DFT results

Crystal; Space group; System; Functional; Remark; Result; observed
Pu2O2Se; P-3m1, No. 164; -; PBEsol+U+SOC; -; "maximum spin magnetic moment on a single atom 4.713 μB; highest atom-resolved orbital moment m_L in absolute value 3.492 μB"; -
R-phase bismuth ferrite; -; +5.4% [1-100]/[11-20] shear strain; LMBJ; -; maximum spin magnetic moment on a single atom 4.024 μB; unstrained BiFeO3 (rhombohedrally distorted perovskite, R3c): ordered moment 4.11 μB (single crystal, for Fe)
CsRbMgCrH6; P3m1, No. 156; FM ordering; PBEsol; -; maximum spin magnetic moment on a single atom 1.498 μB; -
SrFeBi2O6; R3; spins parallel; PBEsol; -; maximum spin magnetic moment on a single atom 3.739 μB; -
Cu2MnHfS4; Fmm2, No. 42; -; PBEsol+U; -; maximum spin magnetic moment on a single atom 4.461 μB; -
Mg2MnCl6; C2/m; spins ferromagnetic; r²SCAN; -; maximum spin magnetic moment on a single atom 4.523 μB; -
nickel oxide; R-3m, No. 166; +1.5% uniaxial strain parallel to [1-100]; TM; -; maximum spin magnetic moment on a single atom 1.462 μB; unstrained NiO (NaCl type, rhombohedrally distorted, R-3m): ordered moment 1.8 μB (for Ni)
Ba4NiTaO8; Cmmm, No. 65; -; HSE06; -; maximum spin magnetic moment on a single atom 1.102 μB; -
PbReF6; R-3m, No. 166; -; r²SCAN; -; maximum spin magnetic moment on a single atom 1.759 μB; -
Li14Mn2O9; P-3; -; HSE06; -; maximum spin magnetic moment on a single atom 4.071 μB; -
RaMnTeO6; P312, No. 149; P = 2 GPa; DD-r2SCANH; -; maximum spin magnetic moment on a single atom 2.943 μB; -
MnF6; R-3; -; PBEsol; -; maximum spin magnetic moment on a single atom 1.085 μB; -
V5CrAs4; P4/m, No. 83; -; PBE; -; maximum spin magnetic moment on a single atom 2.800 μB; -
chromia; Immm, No. 71; uud spin arrangement; PBEsol; -; "maximum spin magnetic moment on a single atom 2.301 μB; magnetic energy difference ΔE vs. the FM-start calculation -60.23 meV per Cr atom"; Cr2O3 (corundum, R-3c): ordered moment 2.76 μB (for Cr)
CrAlF6; P4/mmm, No. 123; parallel spins; PBEsol+U; -; maximum spin magnetic moment on a single atom 2.916 μB; -
MgMnSe2; P-4m2; -; PBEsol+SOC; -; "maximum spin magnetic moment on a single atom 4.276 μB; highest atom-resolved orbital moment m_L in absolute value 0.012 μB"; -
hexagonal gadolinium oxide; -; +5.4% [11-20]/[1-100] shear strain; PBEsol; -; "maximum spin magnetic moment on a single atom 6.778 μB; energy difference ΔE with respect to the unstrained lattice 6.363 meV/atom; shear component of the stress tensor 2.748 GPa"; -
CaFe7O12; Im-3, No. 204; -; HSE06; "not the ground state; doubtful: the run may have ended in a false, metastable or unconverged electronic or spin state"; maximum spin magnetic moment on a single atom 2.852 μB; -
ErPSe4; I41/amd, No. 141; -; HSE06; -; maximum spin magnetic moment on a single atom 2.999 μB; -
RaMoF6; R-3m, No. 166; -; mBEEF; -; maximum spin magnetic moment on a single atom 1.772 μB; -
CdMoF6; R-3, No. 148; -; HLE16; -; maximum spin magnetic moment on a single atom 1.951 μB; -
UGeO4; I41/amd, No. 141; -; PBEsol+U; -; maximum spin magnetic moment on a single atom 1.690 μB; -
TlCdCrF6; P312, No. 149; -; rSCAN; -; maximum spin magnetic moment on a single atom 2.743 μB; -
Mn2GeCl6; C2/m; spins up-down-up-down; optB86b-vdW+U; -; "maximum spin magnetic moment on a single atom 4.643 μB; energy relative to the solution from a ferromagnetic initial guess 0.341 meV per Mn atom"; -
AcMnTeO6; P-31m; -; LAK; not the ground state; maximum spin magnetic moment on a single atom 2.991 μB; -
VAu3; Pm-3m, No. 221; -; r²SCAN; -; maximum spin magnetic moment on a single atom 2.863 μB; -
Mg2MoInO6; R3, No. 146; biaxial ε_∥ = +2%, (0001) plane; PBEsol; -; "maximum spin magnetic moment on a single atom 0.468 μB; energy difference ΔE with respect to the unstrained lattice 7.663 meV/atom; mean in-plane normal stress in the tension-positive convention 5.816 GPa"; -
Li2MnZrSe4; P2/m, No. 10; (010)-layered antiferromagnetic order; r²SCAN; -; "maximum spin magnetic moment on a single atom 4.383 μB; total energy relative to the ferromagnetically initialized calculation -10.16 meV per Mn atom"; -
PbFe4As10O22; P-1; -; r²SCAN; not the ground state; maximum spin magnetic moment on a single atom 4.084 μB; -
GdHgAsO; P4/nmm, No. 129; -; HSE06; -; maximum spin magnetic moment on a single atom 6.851 μB; -
Ti2MnPd2CoAl2; P-4m2, No. 115; -; r²SCAN; doubtful; maximum spin magnetic moment on a single atom 1.505 μB; -
Ba2LaRuO6; R-3, No. 148; +1.6% strain along [1-100], no Poisson relaxation; r²SCAN; -; "maximum spin magnetic moment on a single atom 2.104 μB; energy difference ΔE with respect to the unstrained lattice 1.958 meV/atom; axial stress under uniaxial loading (tensile positive) 2.967 GPa"; unstrained Ba2LaRuO6 (P-1): ordered moment 1.96 μB (powder, for Ru, neutron diffraction)